Simulation summary

| Formula | Symmetry | Case | Method | Remark | Cell volume per atom [Å^3/atom] | measured |
|---|---|---|---|---|---|---|
| rock-salt gallium(II) telluride | - | +2.25% (001) biaxial strain | LDA | - | 25 | unstrained GaTe (C2/m): volume = 29.94 Å³/atom (diffraction) |
| intermetallic La2Cu2In | Immm | - | PBEsol | - | 23 | La2Cu2In (P4/mbm): volume = 24.39 Å³/atom (diffraction) |
| intermetallic RuGa2 | Fddd | at a pressure of 3 GPa | mBEEF | - | 14 | - |
| tungsten indium oxide WInO4 | P21/c | -2.4% [100] uniaxial strain | SevenNet-0 (machine-learned potential) | - | 13 | - |
| tetragonal zircon BVO | I41/amd | +0.75% (001) biaxial strain | LDA | - | 14 | unstrained BiVO4 (I41/amd): volume = 14.63 Å³/atom (diffraction) |
| cubic zinc(II) selenide | - | -1% (110) biaxial strain | TM | - | 22 | unstrained ZnSe (F-43m): volume = 22.76 Å³/atom (diffraction) |
| intermetallic MoRhCu4 | F-43m | - | HISS | - | 12 | - |
| lanthanum silver telluride LaAgTe | P4/nmm | +1.5% [100] uniaxial strain | vdW-DF2 | - | 33 | - |
| MoS2Se4Sn2 | P-3m1 | - | rVV10 | doubtful: two programs disagree under rVV10 | 25 | - |
| magnesium copper phosphide MgCuP | P63mc | - | r2SCAN | - | 15 | - |
| BiIn4S4Sb3 | P1 | - | PET-OMat-S+D3(BJ) (machine-learned potential) | - | 28 | - |
| AsBa4O14Sb3 | C2/m | - | r2SCAN | - | 14 | - |
| orthorhombic calcium metagermanate perovskite | - | +0.5% [001] uniaxial strain | PBEsol | - | 10 | unstrained CaGeO3 (Pnma): volume = 10.32 Å³/atom (diffraction) |
| Al4As4Ga2NP | Cm | - | PET-MAD-S 1.6 (machine-learned potential) | - | 20 | - |
| intermetallic Ca2AuAg | P4/mmm | - | MACE-MPA-0 (machine-learned potential) | - | 25 | - |
| intermetallic Cu3ZnAl2 | P4/mmm | - | GAM | - | 13 | - |
| GeSi2 | P-3m1 | - | PBEsol | - | 21 | - |
| niobium dioxyfluoride | Cc | - | SCAN+rVV10 | - | 14 | - |
| Br4CdCl2IrRb | C2 | +3.6% (100) biaxial strain | PBEsol | - | 33 | - |
| As2F2O6Se | P-3 | - | rVV10 | - | 14 | - |
| Al3As5B2 | Imm2 | - | WC | - | 19 | - |
| CsGaSe2 | C2 | - | LDA | doubtful | 34 | - |
| wurtzite beryllium sulphide | P63mc | at a pressure of 1.5 GPa | SCAN+rVV10 | - | 14 | - |
| Ag2ZnSnTe4 | I-4 | +1.5% biaxial strain in the (001) plane | HSE06 | - | 33 | - |